Calculated properties

With DFT-LDA, we obtain for ZnInAlS4 (space group I-4) a density of 3.811 g/cm³, a mean distance to the nearest neighbour of 2.290 Å, a lattice constant a of 5.202 Å, a lattice constant c of 10.80 Å and a mean distance from the In site to its 4 nearest neighbours of 2.444 Å. Calculations on α-MgCl2 (space group R-3m) with PBEsol+D3(BJ) yield a volume of 20.9 Å³ per atom. In experiments on MgCl2 (R-3m), the volume is 21.88 Å³/atom (diffraction).